DFT results

cobalt distannide in Fm$\bar{3}$m, no. 225, (001) in-plane biaxial strain of +1% / r2SCAN+rVV10+SOC / mean atomic volume 19.3 Å3/atom; vs measured: unstrained CoSn2 (I4/mcm): volume 18.42 Å³/atom (diffraction)
AgGeP$_{2}$ in I$\bar{4}$2d, no. 122 / MACE-MPA-0 (machine-learned potential) / formation energy from the elements 0.07 eV atom⁻¹